When Mg7Ta (Fm-3m) (+3% uniaxial strain along [001], other dimensions held) is calculated with MACE-MPA-0 (machine-learned potential), the strain energy per atom is 3.626 meV atom⁻¹ and the uniaxial stress (tension positive) is 1.802 GPa.
We ran PBEsol on clinocervantite (diantimony tetroxide) (ε_[100] = -3%, uniaxial) and found that its mean atomic volume is 13 Å³ per atom. Experimentally, unstrained SbO2 (C2/c) has a volume of 12.66 Å³/atom (diffraction).
When WPI (P$\bar{6}$m2) (under 8 GPa pressure) is calculated with PBE+D3(BJ), the near-Fermi-level density of states (DOS, window half-width ≈ 0.2 eV) is 0.449 states/eV per atom.
When BiSbSTe$_2$ (R3m) (+1% (0001) biaxial strain) is calculated with PBE+D3(BJ), the lattice parameter a is 4.239 Å, the c-axis lattice parameter is 28.60 Å, the theoretical density is 6.919 g/cm3, the mean distance to the closest neighbouring atom is 2.936 Å, the minimum first-shell distance around Bi is 3.034 Å and the distance from bismuth to the furthest atom in its first coordination sphere is 3.284 Å.
When wurtzite AlP (P63mc) is calculated with GW (G0W0 from PBE), the theoretical minimum vertical band gap is 3.334 eV. In the lab, AlP (F-43m) shows a smallest direct gap of 3.62 eV (experimental value from Madelung's handbook).
When cesium tantalum sulfide (CsTaS$_3$) (P6$_3$mc) (+2% (0001) biaxial strain) is calculated with PET-OMat-S (machine-learned potential), the mean atomic volume is 31 Å³ per atom.
When gallium indium oxide (GaInO$_3$) (C2/m) is calculated with SevenNet-0 (machine-learned potential), the ΔH$_f$ is -1.7 eV atom⁻¹.
When hafnium ruthenium nitride (HfRu$_2$N$_3$) (P$\bar{3}$m1) is calculated with PET-MAD-S 1.6 (machine-learned potential), the G$_{Hill}$ is 133.7 GPa, the Young's modulus (Voigt–Reuss–Hill average) is 347.3 GPa, the single-crystal elastic constant C11 is 509.4 GPa, the single-crystal elastic constant C12 is 296.8 GPa, the single-crystal elastic constant C13 is 140.0 GPa and the single-crystal elastic constant C33 is 454.0 GPa.
When scandium yttrium aluminum nitride (Sc$_2$Y$_2$AlN$_5$) (R3m) is calculated with rev-vdW-DF2 (remark: doubtful: the gap is so narrow that the bands may be crossed or inverted), the theoretical minimum vertical band gap is 0.949 eV.
When SbRuO3 (P4mm, No. 99) is calculated with PBEsol, the mean atomic volume is 12 Å³ per atom.
We ran PET-MAD-S 1.6+D3(BJ) (machine-learned potential) on magnesium zinc oxide (Mg$_2$ZnO$_3$) (C2/m) (-1% (001) biaxial strain) and found that its strain energy per atom is 2.158 meV atom⁻¹ and its mean in-plane stress σ$_∥$ (positive = tensile) is -3.757 GPa.
We ran r2SCAN on copper scandium aluminum oxide (Cu$_2$ScAlO$_4$) (C2/m) (ε_[010] = -1%, uniaxial) and found that its strain energy per atom is 0.870 meV atom⁻¹ and its uniaxial stress (tension positive) is -2.200 GPa.
We ran PET-MAD-S 1.6 (machine-learned potential) on Al6Se7 (P21/m) and found that its lowest q = 0 optical phonon frequency ν$_{opt}$ (minus sign if imaginary) is -79.42 cm-1.
We ran MACE-MPA-0 (machine-learned potential) on sodium silver oxide (NaAgO) (R3m) and found that its mean atomic volume is 16 Å³ per atom. Experiment gives NaAgO (I-4m2) a volume of 17.37 Å³/atom (diffraction).
When RuMo2 (I4/mmm) is calculated with PBEsol, the near-Fermi-level density of states (DOS, window half-width ≈ 0.2 eV) is 0.766 states/eV per atom and the mean magnitude of the group velocity on the Fermi surface is 6.122 10⁵ m/s.
We ran PBEsol on Sc$_3$YIn$_2$Ga$_3$N$_9$ (P31m) (ε_[1$\bar{1}$00] = -2%, uniaxial) (remark: doubtful) and found that its conduction-band effective mass is 0.54 mₑ.